DFT results

Compound & Symmetry & Case & Theory & Remark & Result & measured \\
\hline
lithium chromium oxide & C2/m & - & PBEsol & doubtful & mean electron effective mass 1.61 electron masses & - \\
ordered Sn$_{0.5}$Si$_{0.5}$Se$_{2}$ & - & atomically thin sheet & RPBE+SOC & doubtful & work function 5.4 eV & - \\
ordered Sn$_{0.5}$Ge$_{0.5}$C$_{7}$ & P$\bar{4}$m2 & biaxial ε$_{∥}$ = -0.5%, (001) plane & GFN1-xTB (tight binding) & - & volume 7 Å³ per atom & - \\
Hf$_{2}$TiN$_{3}$ & C2/m & ordered C2/m structure & rVV10 & doubtful: it includes the strain energy of another functional's geometry & energy relative to the Immm order 2.531 meV/atom & - \\
LaNiO3 & Pm-3m & - & WC & doubtful: it includes the strain energy of another functional's geometry & formation energy -2.2 eV per atom & - \\
TiGeO$_{4}$ & Cmmm & - & HSE03 & - & calculated smallest direct gap 2.649 eV & - \\
WReS2Se2 & P-6m2 & - & PBE & doubtful: it includes the strain energy of another functional's geometry & formation energy -0.4 eV per atom & - \\
Cd$_{3}$SSe$_{2}$ & P3m1 & - & LDA & - & volume 26 Å³ per atom & - \\
ordered K$_{2}$LiAs$_{0.5}$P$_{0.5}$ & Amm2 & - & PBE & - & volume 30 Å³ per atom & - \\
CuInF$_{4}$ & C2/m & - & PBEsol & - & lattice constant a 6.908 Å; lattice constant c 3.350 Å; density 5.006 g/cm³; mean distance to the nearest neighbour 2.043 Å; β of the conventional cell 95.27 °; shortest distance from In to its first shell of neighbours 2.081 Å & - \\
CeAl$_{4}$ & I4/mmm & - & r2SCAN+rVV10 & doubtful & density of states within about 0.2 eV of the Fermi level 0.725 states/eV per atom; spin polarisation near the Fermi level 32.36 % & - \\
GeSe2 & Ibam & - & r2SCAN+D3(BJ) & - & mean electron effective mass 0.48 electron masses & - \\
ScGaN2 & R-3m & - & AM05 & - & bulk modulus 213 GPa & - \\
Pr3Tl & Pm-3m & on the lattice of La3Tl & PBE & - & mean Fermi velocity 0.500 10⁵ m/s; spin polarisation near the Fermi level 86.96 %; largest spin moment on one atom 2.280 μB & - \\
TaVO$_{5}$ & Pmc2$_{1}$ & - & PBEsol & - & volume 16 Å³ per atom & TaVO5 (Pnma): volume 16.19 Å³/atom (diffraction) \\
ordered InP$_{0.25}$As$_{0.5}$Sb$_{0.25}$ & Pmm2 & - & MACE-MPA-0 (machine-learned potential) & - & elastic Debye temperature 211.0 K & - \\
CoNi & Imma & - & LDA & - & density of states within about 0.4 eV of the Fermi level 1.142 states/eV per atom; spin polarisation near the Fermi level -72.79 %; largest spin moment on one atom 1.700 μB & CoNi (alloy, Fm-3m): ordered moment 1.8 μB (for Co, neutron diffuse scattering) \\
Ge$_{2}$SiN$_{4}$ & Imma & -3% equibiaxial strain in (001), other strain components zero & PBE & - & mean distance to the nearest neighbour 1.872 Å; shortest distance from Ge to its first shell of neighbours 1.849 Å; longest distance from Ge to its first shell of neighbours 1.991 Å & - \\
molybdenum diselenide & - & atomically thin sheet, biaxial in-plane strain ε = +2.25% & HSE06@PBE & - & electron affinity 3.9 eV & - \\
sodium bismuth sulfide & I4$_{1}$/amd & - & r2SCAN & - & energy relative to the P4/mmm structure -70.76 meV/atom & - \\
Ca2LaCP & P4mm & +1.5% biaxial strain in the (001) plane, other dimensions held & r2SCAN & - & mean distance to the nearest neighbour 2.503 Å; shortest distance from La to its first shell of neighbours 2.254 Å; longest distance from La to its first shell of neighbours 2.254 Å & - \\
BBr4Na & #63 & - & LDA & - & calculated band gap 4.2 eV & - \\
trigonal tellurium & P3$_{1}$21 & +2% equibiaxial strain in (0001), other strain components zero & PBEsol+D3(BJ) & - & lowest optical phonon at the zone centre (negative if imaginary) 77.26 cm⁻¹ & - \\
Sc$_{2}$YGaN$_{4}$ & Pmmm & keeping the Sc$_{2}$InGaN$_{4}$ lattice & PBEsol & without LO-TO splitting & highest zone-center phonon frequency 622 cm⁻¹ & - \\